Crystal	Space group	Method	Phononic thermal conductivity κph parallel to the crystallographic a axis at 300 K from the BTE at the r2SCAN level [W m⁻¹ K⁻¹]	r2SCAN lattice thermal conductivity κL in the b direction at 300 K from the phonon Boltzmann equation [W m⁻¹ K⁻¹]	Lattice thermal conductivity along [001] at 300 K obtained by solving the BTE with r2SCAN force constants [W m⁻¹ K⁻¹]	Λ at κ_cum/κL = 0.5 (r2SCAN phonon BTE, 300 K) [nm]	Directionally averaged lattice thermal conductivity κl at 300 K for a monoisotopic composition (Peierls–Boltzmann equation, r2SCAN) [W m⁻¹ K⁻¹]	4ph scattering rate Γ_4ph normalised by the total rate for heat-carrying modes at 300 K (BTE with r2SCAN force constants) [%]	experiment
Pb2TeSe	R-3m, rhombohedral	r²SCAN+rVV10	1.12	1.12	1.26	4.3	1.17	15.0	PbTe0.5Se0.5 (alloy, Fm-3m): thermal conductivity 0.88 W/(m K) (295 K, less the electrons' part)